Simulation summary

linear response in r²SCAN run on monoclinic TiSc3N3 in Cm, #8, spin-orbit: if heavy finished: r2SCAN electron-phonon coupling constant λ including any spin-orbit correction = 0.42
r2SCAN run on LaTa2O6 in Pnma finished: minimum plasma frequency over polarization directions = 0.61 eV, ωp,mid/ωp,max (principal values) = 0.26, solar absorption efficiency of a flat surface = 74 %, daylight transmittance at a film thickness of 10 nm = 94 %, plasmonic quality factor −ε1/ε2 at 633 nm = 0.00, R(633 nm) = 6 %
PBEsol+U+V (U and V by linear response) run on monoclinic V2TiCr2O10 in P21/c, #14, element: Cr finished: largest magnetic moment on any atom calculated with PBEsol+U+V = 2.48 Bohr magnetons
r²SCAN+U run on orthorhombic CrVO4 (chromium vanadate) in Imma, #74 finished: V/N = 10.1 Å3/atom; vs experimental value: CrVO4 (Cmcm): volume 11.38 Å³/atom (diffraction)
r²SCAN+rVV10 run on Na2In3ZrTe6 in R-3m finished: V/N = 29.1 Å3/atom
r2SCAN run on PaTcGe in Pnma finished: net magnetic moment μ = 0.00 μB/atom
Ziman's formula (on r²SCAN's electron-phonon coupling, with PBEsol's spin-orbit correction) run on orthorhombic Bi2Y3Te in Immm, #71 finished: (1/ρ)(dρ/dT) of the phonon-limited resistivity at 300 K in r2SCAN with any SOC correction = 0.350 % per K
r2SCAN run on SmAl2C2 in P63/mmc finished: V/N = 13.4 Å3/atom
r2SCAN run on tetragonal Ni2CoFe in P42/mmc, #131 finished: V/N = 10.8 Å3/atom
r²SCAN+rVV10 run on rhombohedral In3Se in R-3m, #166 finished: width of the hyperbolic energy window = 0.00 eV, C*ab = 2, L* = 85, a* = -1, CIELAB b* = -1, minimum plasma frequency over polarization directions = 5.77 eV
r2SCAN run on chalcopyrite SnMgP2(001) slab finished: specific surface energy = 0.86 J/m2
r2SCAN run on corundum-type rhodium(III) oxide, temperature: 300, grain: 20 finished: LTC in the direction of easiest heat flow at 300 K from the phonon Boltzmann equation at the r2SCAN level = 67.17 W m⁻¹ K⁻¹, average lattice thermal conductivity κL at 300 K without isotope scattering (Boltzmann transport equation, r2SCAN) = 66.19 W m⁻¹ K⁻¹, four-phonon contribution to the total scattering rate of heat-carrying phonons at 300 K (BTE, r2SCAN) = 2.1 %, Λ at κ_cum/κL = 0.5 (r2SCAN phonon BTE, 300 K) = 167.9 nm, κph,a (300 K, r2SCAN BTE) = 65.63 W m⁻¹ K⁻¹, lattice thermal cond. κ_latt ∥ b (T = 300 K, r2SCAN, Boltzmann eq.) = 65.63 W m⁻¹ K⁻¹
LDA run on monoclinic Ba3P(021) slab in C2/m, #12 finished: specific surface energy = 0.39 J/m2
HSE06 run on M-type lutetium tantalate in C2/c, #15 finished: calculated energy band gap = 5.75 eV
r2SCAN run on cubic AlY3B in Pm-3m, #221 finished: shear modulus G = 38 GPa, Young's modulus = 94 GPa
r2SCAN run on hexagonal W3B5 in P-62m, #189 finished: V/N = 9.3 Å3/atom
r²SCAN+rVV10 run on orthorhombic SnCdRbCsTe4 in Fdd2, #43 finished: bulk modulus K = 14 GPa
r²SCANh run on monoclinic Ge2WO6 in Cc, #9 finished: calculated energy band gap = 1.44 eV
r2SCAN run on trigonal In4CaSrAs4 in P-3m1, #164 finished: bulk modulus K = 52 GPa
HSEsol run on monoclinic GaBa3N3 in P21/c, #14 finished: calculated minimum direct band gap = 2.44 eV, density = 6.45 g cm⁻³, energy relative to competing phases = 35 meV/atom
r²SCANh run on monoclinic CuAgSiTe3 in Cc, #9 finished: calculated minimum direct band gap = 0.95 eV, density = 5.75 g cm⁻³, energy relative to competing phases = 18 meV/atom
r2SCAN run on tetragonal W2B (ditungsten boride) in I4/mcm, #140 finished: V/N = 12.3 Å3/atom; vs experimental value: volume 12.26 Å³/atom (diffraction)
HSE06 run on Ba2Te7O16 in Cm finished: calculated energy band gap = 4.09 eV
Boltzmann equation in r²SCAN run on orthorhombic Ge17Se3 in Pmma, #51, temperature: 300 (remark: without scattering by electrons) finished: mean κ_lat at T = 300 K obtained by solving the phonon Boltzmann equation with r2SCAN force constants = 6.88 W m⁻¹ K⁻¹, lowest directional κL at 300 K (r2SCAN) = 2.27 W m⁻¹ K⁻¹, lattice thermal conductivity anisotropy κ_max/κ_min at 300 K (r2SCAN) = 5.6